Computed values

Calculations on ZnZr₂Si in P4/mmm with MACE-MPA-0 (machine-learned potential) yield a B_0 of 107 GPa.
With HSE03, we obtain for ScZr3Al2 in P-4m2 a computed energy band gap of 0.0 eV.
With rev-vdW-DF2, we obtain for CdO (cadmium(II) oxide) in Fm-3m (-2.25% biaxial strain in the (110) plane) (remark: without LO-TO splitting) a highest-frequency Γ mode without LO–TO splitting of 319 cm^-1. As measured, unstrained CdO (rocksalt, Fm-3m) has a highest zone-centre phonon of 262 cm⁻¹ (infrared measurements).
Calculations on CuNiRu in P3m1 with MACE-MPA-0 (machine-learned potential) yield a heat of formation of 0.2 eV atom⁻¹.
With SCAN+rVV10, we obtain for Hf₃Te₂ in I4/mmm (+1.5% uniaxial strain along [100]) an atomic volume of 25 Å3/atom.
With HSE06, we obtain for Sc₂AsO₂ in I4/mmm a computed energy band gap of 0.0 eV.
Calculations on Cu₂Sb (dicopper antimonide) in Fm-3m (on the lattice of Rh2Sb) with r2SCAN yield a density of states within about 0.2 eV of the Fermi energy of 0.357 states/eV per atom and a Fermi-surface average of v_F of 9.463 10⁵ m/s.
Calculations on HfNbCAl in P6₃mc with r2SCAN yield a heat of formation of -0.7 eV atom⁻¹.
With r2SCAN, we obtain for MgGeN₂ (magnesium germanium nitride) in P3m1 a computed energy band gap of 0.6 eV. As measured, MgGeN2 (Pna21) has a band gap of 4.28 eV (film, optical transmittance).
With TM, we obtain for Os₂Mg₂P in P4/mbm an atomic volume of 16 Å3/atom.
With r2SCAN, we obtain for In₂Pt₄YCa in P-6m2 an atomic volume of 20 Å3/atom.
Calculations on MgBiSbF8 in Cm with PET-MAD-S 1.6+D3(BJ) (machine-learned potential) yield a heat of formation of -2.9 eV atom⁻¹.
Calculations on CoBr3 in C2/m (on the lattice of RhBr3) with PBE0 yield a computed minimum direct energy gap of 3.320 eV.
With r2SCAN+D4, we obtain for Be2HgZnTe4 in P3m1 (remark: doubtful: it includes the strain energy of another functional's geometry) a heat of formation of -0.3 eV atom⁻¹.
Calculations on Rb2TiF6 in Fm-3m (on the lattice of Cs2TiF6) with r2SCAN yield an energy at which optical absorption first reaches 10 per micrometre of 5.870 eV, a R(589 nm) of 3.822 %, an index of refraction at 589 nm of 1.486, an imaginary part of the refractive index at 589 nm of 0.000, an index of refraction at 193 nm of 0.579 and an imaginary part of the refractive index at 193 nm of 1.246.
Calculations on MgLuNO in P4/mmm (+3% biaxial strain in the (110) plane, other dimensions held) with r2SCAN yield a lowest zone-center optical phonon frequency (negative if imaginary) of -66.11 cm^-1, a ⟨ε_∞⟩ of 5.724 and an orientationally averaged refractive index in the long-wavelength limit of 2.393.
Calculations on Bi₂RbNaTe₄ in C2 with PBEsol yield a lowest zone-center optical phonon frequency (negative if imaginary) of 20.52 cm^-1.
Calculations on In₂S₂Se in I4₁md with r2SCAN yield an atomic volume of 31 Å3/atom.
Calculations on VMoTe₄ in P-6m2 with rVV10 yield a heat of formation of -0.2 eV atom⁻¹.
Calculations on ZrSc₂CaO₆ in R3 (at 2.5 GPa) with PBEsol yield a lowest zone-center optical phonon frequency (negative if imaginary) of 177.0 cm^-1, a ⟨ε_∞⟩ of 4.567, an orientationally averaged refractive index in the long-wavelength limit of 2.137 and a refractive index difference n_e − n_o of -0.076.
Calculations on Sc4As3Se in Pm-3m with PBEsol yield a heat of formation of -1.5 eV atom⁻¹.
With LDA (VWN), we obtain for LaNiAs in I41md a density of states within about 0.2 eV of the Fermi energy of 0.561 states/eV per atom.
Calculations on Ga₄ZrSc in F-43m with r2SCAN yield an atomic volume of 17 Å3/atom.
With PBEsol, we obtain for ZnHgTe₂ in P-4m2 (+1.5% biaxial strain in the (001) plane) a lowest zone-center optical phonon frequency (negative if imaginary) of 35.23 cm^-1, an average lattice thermal conductivity at 300 K of 2.490 W/(m·K), a κ_ph(300 K) perpendicular to the c axis of 2.801 W/(m·K), a c-axis phonon thermal conductivity κ_ph at T = 300 K of 1.866 W/(m·K) and a κ_l,avg (300 K, no isotope scattering) of 2.512 W/(m·K).